DFT results

Calculations on MoNbS₄ (P3̄m1) with r2SCAN meta-GGA yield a mean density of states in a window of roughly ±0.4 eV centred on E_F of 0.354 states/eV per atom.
With r²SCAN+rVV10, we obtain for W2TiMoTe8 (P3m1) an atomic volume of 26 Å³/atom.
With MACE-MPA-0 (machine-learned potential), we obtain for ZnCdSr₂O₂S₂ (P3m1) an enthalpy of formation of -1.8 eV per atom.
With DFT (PBEsol), we obtain for LiCsSe (Cmcm) an atomic volume of 38 Å³/atom.
With HSE06+D3, we obtain for SeO₂ (Pmc2₁) ((100)-plane biaxial strain: -0.75%) an a of 5.074 Å, a b lattice parameter of 4.469 Å, a cell parameter along the c axis of 7.744 Å, a calculated density of 4.199 g/cm3, an average nearest-neighbor distance ⟨d_NN⟩ of 1.676 Å and a maximum first-shell bond length around oxygen of 1.791 Å. Experimentally, unstrained SeO2 (selenolite, P42/mbc) has a density of 4.162 g/cm³.
With DFT (PBEsol), we obtain for NiCoRhV (Pmmm) (at the lattice parameters of VRhCoPt) (remark: doubtful) a mean density of states in a window of roughly ±0.2 eV centred on E_F of 0.722 states/eV per atom, a ⟨v_F⟩ of 2.471 10⁵ m/s, a near-E_F spin polarization of -66.77 %, a largest local magnetic moment (spin contribution) of 1.069 μB, a MAE (positive for easy axis) of 0.026 meV/atom and a magnetocrystalline anisotropy energy density (positive for an easy axis) of 0.321 MJ/m³.
Calculations on RhBaPO₆ (P3̄1c) with PBEsol+DMFT yield a largest lasting magnetic moment of any d shell in the paramagnetic regime of 1.277 μB and a maximum instantaneous local moment of a d shell of 1.809 μB.
With r2SCAN meta-GGA, we obtain for Sn2Ge5Te7 (R-3m) (-2% uniaxial strain along [0001]) an a of 4.323 Å, a cell parameter along the c axis of 72.48 Å, a calculated density of 6.345 g/cm3, an average nearest-neighbor distance ⟨d_NN⟩ of 3.015 Å, a minimum first-shell distance around Ge of 2.991 Å and a maximum first-shell bond length around germanium of 3.000 Å.
Calculations on SnCu₂Sb (P6̄m2) with vdW-DF2 (remark: doubtful) yield a ⟨v_F⟩ of 7.180 10⁵ m/s.
Calculations on MgLa2SiO6 (R-3) (-3.6% biaxial strain in the (0001) plane) with SCAN yield a m_e* of 0.59 m₀.
Calculations on 6H-Ta₂Ba₄O₉ (P6₃/m) (-1.2% [11̄00] uniaxial strain) with DFT (PBEsol) yield an atomic volume of 17 Å³/atom. When unstrained Ta2Ba4O9 (P63/m) is measured, the volume is 17.83 Å³/atom (diffraction).
Calculations on Sn₄SSeTe₂ (Cmmm) (at 2 GPa) with r2SCAN meta-GGA yield an a of 8.628 Å, a b lattice parameter of 12.18 Å, a cell parameter along the c axis of 4.299 Å, a calculated density of 6.184 g/cm3, an average nearest-neighbor distance ⟨d_NN⟩ of 3.011 Å and a minimum first-shell distance around Sn of 2.964 Å.
Calculations on Ta3W2Co (Cmmm) with PET-OMat-S (machine-learned potential) yield a VRH shear modulus G of 80.96 GPa, a Young's modulus (Voigt–Reuss–Hill average) of 216.5 GPa, a ν (Hill average) of 0.337, a longitudinal wave velocity of the polycrystalline aggregate of 4.475 km s⁻¹, a transverse wave speed c_T in a polycrystalline solid of 2.217 km s⁻¹ and a Debye temperature Θ_D from the average sound velocity of 292.3 K.
Calculations on BiSn₂LaO₆ (R3̄) (+1.5% axial strain along [112̄0] at fixed cross-section) with r2SCAN meta-GGA yield a calculated lowest direct bandgap of 1.701 eV.
With SCAN, we obtain for CsAlAsH (P3m1) (+2.4% biaxial strain in the (0001) plane, other dimensions held) a m_e* of 0.18 m₀.
Calculations on Ti₆ZrC₂N₅ (Cm) (-2% [010] uniaxial strain) with GFN1-xTB (tight binding) yield an atomic volume of 9 Å³/atom.
Calculations on PbCdSeTe (P4/nmm) (at 4 GPa) with r2SCAN meta-GGA yield an a of 4.345 Å, a cell parameter along the c axis of 11.65 Å, a calculated density of 7.948 g/cm3, an average nearest-neighbor distance ⟨d_NN⟩ of 2.756 Å, a minimum first-shell distance around Se of 2.633 Å and a maximum first-shell bond length around selenium of 3.072 Å.
Calculations on VUC₂ (Pnma) (+2.25% axial strain along [001] at fixed cross-section) with PET-OMat-S (machine-learned potential) yield a strain-induced change in total energy of 7.416 meV/atom and a σ_uniaxial (tensile > 0) of 8.813 GPa.
Calculations on WGeO₄ (Pnna) ((001)-plane biaxial strain: +1%) with PET-MAD-S 1.6 (machine-learned potential) yield a strain-induced change in total energy of 1.367 meV/atom and an avg. in-plane stress (+ = tension) of 1.671 GPa.
With r2SCAN meta-GGA, we obtain for RbSeO₂F (P2₁/m) ((001)-plane biaxial strain: +0.8%) an atomic volume of 20 Å³/atom.
Calculations on Ag₂O₃ (Fdd2) (+2% biaxial strain parallel to (100), zero out-of-plane strain) with DFT (PBEsol) yield a m_e* of 0.93 m₀.
Calculations on NiRuCu3 (Imm2) (+1.12% shear strain between [010] and [100]) with HISS yield a mean density of states in a window of roughly ±0.2 eV centred on E_F of 0.451 states/eV per atom, a strain-induced change in total energy of 0.487 meV/atom and a shearing stress (τ) of 1.223 GPa.
Calculations on stannite Cu2ZnSiTe4 (I-42m) with PBEsol+U yield a calculated lowest direct bandgap of 0.494 eV. Experiment gives it a band gap of 1.47 eV (tetragonal).
With DFT (PBEsol), we obtain for LiHTe (Pmc2₁) an a of 6.777 Å, a b lattice parameter of 4.444 Å, a cell parameter along the c axis of 8.883 Å, a calculated density of 3.365 g/cm3, an average nearest-neighbor distance ⟨d_NN⟩ of 2.055 Å and a minimum first-shell distance around Li of 2.795 Å.
Calculations on OsBaSbO₆ (P312) with SevenNet-0 (machine-learned potential) yield a min. optical phonon freq. at Γ (imag. as negative) of 80.82 cm^-1.
With rev-vdW-DF2, we obtain for 1T-MoS₂ (P3̄m1) a mean density of states in a window of roughly ±0.2 eV centred on E_F of 0.441 states/eV per atom and a ⟨v_F⟩ of 3.789 10⁵ m/s.
Calculations on Zn₃Ga₂RuSc₃ (P6̄2m) with PET-OMat-S (machine-learned potential) yield a VRH shear modulus G of 35.85 GPa, a Young's modulus (Voigt–Reuss–Hill average) of 94.76 GPa, an elastic constant C11 of 124.4 GPa, an elastic constant C12 of 67.62 GPa, an elastic constant C13 of 71.03 GPa and an elastic constant C33 of 129.0 GPa.
Calculations on C₁₀H₈N₂ (P2₁/c) (+2% [001] uniaxial strain) with r²SCAN+D3(BJ) yield an atomic volume of 10 Å³/atom. Experiment gives unstrained C10H8N2 (P21/c) a volume of 10.67 Å³/atom (100 K, diffraction).
Calculations on RbAuF4 (P4/mmm) (on the lattice of CsAuF4) with SG4 yield a mean density of states in a window of roughly ±0.2 eV centred on E_F of 0.159 states/eV per atom.
Calculations on TiNiSi2 (Pmn21) with SCAN yield a mean density of states in a window of roughly ±0.2 eV centred on E_F of 0.344 states/eV per atom.
Calculations on IrCo₅Ti₆ (Immm) (+2% axial strain along [010] at fixed cross-section) with HSE06 hybrid DFT yield a calculated band gap of 0.0 eV.
Calculations on Zn₃PdBa (Pm3̄m) (at 4 GPa) with HSE06 hybrid DFT yield a mean density of states in a window of roughly ±0.2 eV centred on E_F of 0.335 states/eV per atom.